| Compound | Symmetry | measured | Theory | Calculated band gap E_g [eV] |
|---|---|---|---|---|
| cubic Pt₂La₂O₇ | Fd3̄m | - | r2SCANh | 2.2 |
| rhombohedral Al₉O₃N₇ | R3m | - | r²SCAN | 2.1 |
| monoclinic Be₃SeS₂ | Cc | - | HSE | 3.8 |
| BaSr2Be4Si4B4O21 | Pmn21 | - | HSE | 8.0 |
| SnGe2N2 | Cmc21 | - | r²SCAN | 1.3 |
| Os₂Hf Laves phase | - | band gap = 0 eV (a metal, no gap) | r²SCAN | 0.0 |
| rhombohedral NiRaO₃ | R3̄m | - | HSE | 1.6 |
| orthorhombic Al₂O₃ | Cmc2₁ | Al2O3 (α, R-3c): band gap = 8.8 eV (direct) | DD-RSH-CAM | 8.9 |